{"formula": "Tl2PbBr4", "sg": "C2/m", "xc": "DFT (PBEsol)", "mean atomic volume [Å³ per atom]": 35}
{"formula": "Ru2Cu4Al5In3", "sg": "C2", "xc": "PET-OMat-S (machine-learned potential)", "Hill shear modulus [GPa]": 40.88, "polycrystalline Young's modulus (Hill) [GPa]": 108.4, "Hill-averaged Poisson ratio": 0.326, "longitudinal acoustic velocity (polycrystalline average) [km s⁻¹]": 4.862, "polycrystalline transverse sound velocity [km s⁻¹]": 2.468, "elastic Debye temperature θD [K]": 323.3}
{"formula": "Cd3MgS2Te2", "sg": "Pmm2", "case": "+1.6% biaxial strain in the (100) plane", "xc": "DFT (r2SCAN)", "remark": "doubtful", "directional harmonic mean hole mass ⟨1/mh*⟩⁻¹ [mₑ]": 0.352}
{"formula": "Fe7MnTa4Hf4", "sg": "P-43m, cubic", "xc": "hybrid DFT (HSE06)", "remark": "doubtful: it includes the strain energy of another functional's geometry", "E_form [eV/atom]": 0.2}
{"formula": "Ag14RuCo", "sg": "Cmmm, orthorhombic", "xc": "PET-OMat-S (machine-learned potential)", "E_form [eV/atom]": 0.2}
{"formula": "HgPb2Se2Cl2", "sg": "C2/m, monoclinic", "xc": "DFT (r2SCAN)", "directional harmonic mean hole mass ⟨1/mh*⟩⁻¹ [mₑ]": 2.227}
{"formula": "Sc2SeTe2", "sg": "R-3m, rhombohedral", "xc": "optB88-vdW", "incompressibility [GPa]": 32}
{"formula": "AlBN2", "sg": "P-6m2, hexagonal", "xc": "DFT (LDA)", "calculated min. direct gap [eV]": 2.326}
{"formula": "AlBaO3", "sg": "Pm-3m, cubic", "xc": "DFT (PBEsol)", "E_form [eV/atom]": -2.6}
{"formula": "CaZnBiSb", "sg": "I4/mmm", "xc": "DFT (LDA)", "mean atomic volume [Å³ per atom]": 25}
{"formula": "cobalt diphosphide (CoP2)", "sg": "Pa-3, cubic", "xc": "DFT (LDA)", "D(E) averaged from about 0.4 eV below to about 0.4 eV above EF [states/eV per atom]": 0.735}
{"formula": "BiAu3Se4", "sg": "I-42m, tetragonal", "xc": "DFT (r2SCAN)", "D(E) averaged from about 0.2 eV below to about 0.2 eV above EF [states/eV per atom]": 0.601}
{"formula": "tetragonal yttrium oxyfluoride", "case": "same cell size and shape as PuOF", "measured": "unstrained YOF (R-3m): band gap = 7.2 eV (powder)", "xc": "hybrid DFT (HSE06)", "calculated min. direct gap [eV]": 6.457}
{"formula": "PbZnOTe", "sg": "P63mc", "xc": "DD-r2SCANH", "calculated E_gap [eV]": 2.0}
{"formula": "Al2PtTa4Nb", "sg": "Pm, monoclinic", "case": "same cell size and shape as NbMo4PtAl2", "xc": "HSEsol+SOC", "calculated E_gap [eV]": 0.0}
{"formula": "anti-Ruddlesden–Popper Bi2Ca4O", "case": "+1.5% strain along [100], no Poisson relaxation", "xc": "hybrid DFT (HSE06)", "calculated min. direct gap [eV]": 1.763, "directional harmonic mean hole mass ⟨1/mh*⟩⁻¹ [mₑ]": 0.221, "strain energy [meV atom⁻¹]": 1.583, "uniaxial stress (+ tensile, − compressive) [GPa]": 1.399}
{"formula": "Zn4Co3Fe", "sg": "P4/mmm, tetragonal", "case": "(001) plane strained biaxially by +3%, remaining dimensions unchanged", "xc": "DFT (r2SCAN)", "magnetization M [μB per atom]": 0.9}
{"formula": "Ti2Si5C5Sn2", "sg": "R3m", "xc": "rMS-RPBEl", "magnetization M [μB per atom]": 0.0}
{"formula": "Al3AsSeS2", "sg": "Cm, monoclinic", "xc": "r2SCAN+rVV10", "ρ [g/cc]": 3.424, "average nearest-neighbor distance [Å]": 2.309, "cell parameter a [Å]": 6.398, "cell parameter along the b axis [Å]": 10.37, "c-axis lattice parameter [Å]": 5.362, "β (conventional cell) [°]": 125.4}
{"formula": "AlGa5N4P2", "sg": "R3, rhombohedral", "xc": "DFT (r2SCAN)", "mean atomic volume [Å³ per atom]": 14}
{"formula": "LaTlSeTe", "sg": "P-6m2", "xc": "DFT (r2SCAN)", "E_form [eV/atom]": -1.5}
{"formula": "AlAuGeSe4", "sg": "I-4, tetragonal", "xc": "DFT (r2SCAN)", "incompressibility [GPa]": 41}
{"formula": "W4S3Se5", "sg": "Pm, monoclinic", "xc": "GFN1-xTB (tight binding)", "remark": "doubtful: it relaxed to a cell whose proportions differ from the given one's by over 8%", "electron effective mass [mₑ]": 0.66}
{"formula": "Hg3CdS3Se", "sg": "Amm2, orthorhombic", "xc": "PET-MAD-S 1.6 (machine-learned potential)", "mean atomic volume [Å³ per atom]": 27}